First-principles data

Calculations on CrB-type yttrium monosilicide [Cmcm, No. 63] with DFT-r2SCAN yield a calculated energy band gap of 0.00 eV. As measured, YSi (Cmcm) has a band gap of 0 eV (metallic, no gap).
With r²SCAN+rVV10, we obtain for CaHg10TcTe4S8 [P1, No. 1] a magnetic moment per atom of 0.00 μB per atom.
Calculations on a (010)-oriented NaDyTi2O6 surface [Pmn21, No. 31] with DFT-r2SCAN (remark: 4f levels left out) yield an ionisation energy of 6.96 eV.
Calculations on BaSnAs2 [C2/c, No. 15] with DD-r²SCANH with spin-orbit coupling yield an excess of the smallest direct bandgap over the fundamental bandgap at the DD-r2SCANH level of 0.00 eV.
Calculations on neodymium scandate [Pnma, No. 62] with DFT-r2SCAN yield a volume of 13.0 Å^3/atom. In the lab, NdScO3 (Pnma) shows a volume of 12.91 Å³/atom (diffraction).
Calculations on YBi2SbO6 [P2/c, No. 13] with r²SCAN+U yield a bulk modulus of 70 GPa.
With DFT-r2SCAN, we obtain for a (120)-oriented LiCa7Mg16F48 surface [P1, No. 1] (remark: may be polar) a surface energy σ of 0.68 J/m2.
With HSEsol, we obtain for AgBiCu15Ga8Al7Te32 [P1, No. 1] a calculated energy band gap of 1.44 eV.
With DFT-r2SCAN, we obtain for Hf3PdSb7 [Pnma] a volume of 23.2 Å^3/atom.
Calculations on PTO [R-3, No. 148] with DFT-HSE06 yield a calculated energy band gap of 3.16 eV.
Calculations on LuBiO2 [R-3m, No. 166] with DFT-r2SCAN yield a magnetic moment per atom of 0.00 μB per atom.
With DFT-r2SCAN, we obtain for a (10-1)-oriented Ca6Sc15Th2HfO32 surface [Pm, No. 6] a surface energy σ of 1.28 J/m2.
With r²SCAN+U, we obtain for CdNi3F8 [R-3] a G-modulus of 49 GPa and an E-modulus of 130 GPa.
With DFT-r2SCAN, we obtain for Ba2AlNbO6 [Fm-3m] an ε_inf of 4.53, a lowest zone-center optical phonon frequency of 139 cm-1 and a highest optical phonon frequency for q → 0 including the nonanalytic term of 761 cm-1.
Calculations on the (201) surface of Gd3SiO5N [Cmc21] with DFT-r2SCAN (remark: may be polar) yield a surface energy σ of 1.46 J/m2.
Calculations on a (100)-oriented MgHf3N4 surface [I4/mmm, No. 139] with DFT-r2SCAN yield a surface energy σ of 1.65 J/m2.
With DFT-r2SCAN, we obtain for a (11-20)-oriented Mg6Ni13Rh3Si7 surface [R3m, No. 160] (without spin polarization) a surface energy σ of 1.80 J/m2.
Calculations on TlGa3Mo3O11 [P63mc] with DFT-r2SCAN yield a magnetic moment per atom of 0.00 μB per atom.
With RPBE, we obtain for the (31-3) surface of IrPt [C2/m] (slab: large) an energy of adsorption of H2O (GGA-RPBE) of -0.17 eV, an energy of adsorption of NH3 (GGA-RPBE) of -0.81 eV and an E_ads(H2O) − E_ads(NH3) (RPBE) of 0.64 eV.
With DFT-HSE06, we obtain for GaAl6Sb7 [I-4m2, No. 119] a calculated Eg (direct) of 1.59 eV and a calculated energy gap including spin-orbit interaction of 1.36 eV.
Calculations on LiBa4SbTe3 [P3m1, No. 156] with DD-RSH-CAM with spin-orbit coupling yield a calculated energy band gap of 1.71 eV.
With r²SCAN+rVV10, we obtain for Tl2In2SiS6 [I4/mcm] a volume of 25.9 Å^3/atom.
With DFT-r2SCAN, we obtain for NaTi5O3 [P-3m1, No. 164] a D_calc of 4.47 g cm⁻³, an E_hull (compound itself excluded from the hull) of 31 meV atom⁻¹, a cohesive energy per atom of 5.59 eV/atom and a D(EF) of 0.27 per eV per atom.
Calculations on Ni3GaGe4Si [Imm2, No. 44] with revTPSS yield an enthalpy of formation of -0.28 eV/atom.
With DFT-r2SCAN, we obtain for Lu3InO6 [Ia-3, No. 206] a D_calc of 8.90 g cm⁻³, an E_hull (compound itself excluded from the hull) of 19 meV atom⁻¹ and a cohesive energy per atom of 6.58 eV/atom.
With DFT-HSE06, we obtain for KCa2Nb3O10 [P21/m] a calculated Eg (direct) of 3.45 eV and a calculated energy gap including spin-orbit interaction of 3.45 eV. When it is measured, the optical gap is 3.5 eV (at an unstated temperature).
Calculations on B2 ScIr [Pm-3m] with DFT-r2SCAN yield an enthalpy of formation of -1.12 eV/atom. Experimentally, ScIr (Pm-3m) has a formation enthalpy of -180 kJ/mol (give or take 0.031, by direct synthesis calorimetry).
Calculations on the (001) surface of PbIn16Se7S16 [C2] with DFT-r2SCAN (remark: may be polar) yield a surface energy σ of 0.40 J/m2.
Calculations on K3BiO [P1, No. 1] with DFT-HSE06 yield a calculated Eg (direct) of 1.17 eV.
Calculations on Au2In22Ge9S44 [P-1, No. 2] with r²SCANh yield a D_calc of 4.71 g cm⁻³ and an E_hull (compound itself excluded from the hull) of 108 meV atom⁻¹.
Calculations on a (10-11)-oriented Mg2Be17 surface [R-3m, No. 166] with DFT-r2SCAN yield a surface energy σ of 1.70 J/m2.
With DFT-r2SCAN, we obtain for V4Mo3Tc [Pmmm, No. 47] an average vacancy-set energy of 3.02 eV.